{"formula": "Zn2TaN3", "sg": "#186", "measured": "Zn2TaN3 (alloy, P63mc): band gap 2.4 eV (film, UV-Vis absorption)", "xc": "HSE06", "calculated band gap [eV]": 3.57}
{"formula": "BSe (boron monoselenide)", "sg": "#166", "case": "start: r²SCAN", "xc": "GW (G0W0@r2SCAN)", "calculated band gap [eV]": 3.16}